We ran r2SCAN on CsCl-type ruthenium monosilicide (remark: without LO-TO splitting) and found that its highest zone-center phonon is 237 cm-1.

We ran PBEsol on tetragonal InAlPSb (No. 115) (remark: without LO-TO splitting) and found that its highest zone-center phonon is 371 cm-1.

When trigonal Te (tellurium) (No. 152) is calculated with PBEsol (remark: without LO-TO splitting), the highest zone-center phonon is 126 cm-1. Measurements on it find a highest zone-centre phonon of 142 cm⁻¹ (Raman).

When rhombohedral ScZnInO4 (No. 160) is calculated with SevenNet-l3i5+D3(BJ) (machine-learned potential) (remark: without LO-TO splitting), the highest zone-center phonon is 602 cm-1.

We ran rev-vdW-DF2 on hexagonal InB2N3 (No. 193) (remark: without LO-TO splitting) and found that its highest zone-center phonon is 1138 cm-1.

When tetragonal CoPtSi2 (No. 123) is calculated with PET-OMat-S (machine-learned potential) (remark: doubtful: it relaxed to a cell whose proportions differ from the given one's by over 8%; without LO-TO splitting), the highest zone-center phonon is 402 cm-1.

When willemite-II silicon nitride (biaxial ε∥ = -1%, (001) plane) is calculated with PBEsol (remark: without LO-TO splitting), the highest zone-center phonon is 931 cm-1. In experiments on unstrained Si3N4 (P63/m), the highest zone-centre phonon is 1047 cm⁻¹ (Raman).

We ran PET-OMat-S (machine-learned potential) on cubic NiCo2Te4 (No. 227) (remark: without LO-TO splitting) and found that its highest zone-center phonon is 234 cm-1.

When trigonal Ge2Y2Te5 (No. 164) (biaxial ε∥ = +0.75%, (0001) plane) is calculated with rVV10 (remark: without LO-TO splitting), the highest zone-center phonon is 178 cm-1.

When zinc-blende CdTe (F-43m) (-1.5% biaxial strain in the (001) plane) is calculated with r2SCAN (remark: without LO-TO splitting), the highest zone-center phonon is 142 cm-1. Experiment gives unstrained CdTe (F-43m) a highest zone-centre phonon of 141 cm⁻¹ (Raman scattering).

When cubic Be4TeO7 (No. 216) (at 12 GPa) is calculated with PBEsol (remark: without LO-TO splitting), the highest zone-center phonon is 1013 cm-1.

We ran PBE on trigonal AlBN2 (No. 156) ([1-100], [11-20] shear strain component = +1.5%) (remark: without LO-TO splitting) and found that its highest zone-center phonon is 1003 cm-1.

We ran PBE+D3(BJ) on trigonal HfSSe (No. 156) (remark: without LO-TO splitting) and found that its highest zone-center phonon is 304 cm-1.

We ran PET-OMat-S (machine-learned potential) on rhombohedral Cu2SbBr (No. 166) (remark: without LO-TO splitting) and found that its highest zone-center phonon is 165 cm-1.

We ran LDA on SiGe7 (P3m1) (remark: without LO-TO splitting) and found that its highest zone-center phonon is 397 cm-1.

We ran MACE-MPA-0 (machine-learned potential) on monoclinic PtCu5Sn6 (No. 12) (remark: without LO-TO splitting) and found that its highest zone-center phonon is 203 cm-1.